{"formula": "rhombohedral LaFeO3", "sg": "R-3c", "xc": "GGA-PBE", "harmonic average of the effective mass of holes over crystal directions [mₑ]": 0.610, "maximum site-projected spin moment [μ_B]": 3.721, "experiment": "LaFeO3 (orthorhombic perovskite, Pnma): ordered moment 4.6 μB (for Fe)"}
{"formula": "SrRuO3", "sg": "Imma", "case": "+3% biaxial strain in the (001) plane, other dimensions held", "xc": "GGA-PBEsol", "net magnetic moment μ [Bohr magnetons per atom]": 0.38, "experiment": "unstrained SrRuO3 (orthorhombic distorted perovskite (GdFeO3 type), Pnma): saturation moment per atom 0.28 μB (high-field magnetization)"}
{"formula": "Co2GeWO7", "sg": "Cm", "xc": "PET-OMat-S (machine-learned potential)", "min. optical phonon freq. at Γ (imag. as negative) [cm-1]": 16.26}
{"formula": "Co2RuSi", "sg": "Fm-3m, #225", "case": "constrained to the Co2FeSi lattice", "xc": "GGA-PBE", "electronic density of states near the Fermi level (within about 0.2 eV) [states/eV per atom]": 1.251, "average Fermi velocity [10⁵ m/s]": 2.329, "spin polarization near the Fermi level [%]": -53.53, "elastic stiffness c11 [GPa]": 226.9, "elastic stiffness c12 [GPa]": 341.8, "elastic stiffness c44 [GPa]": 84.67}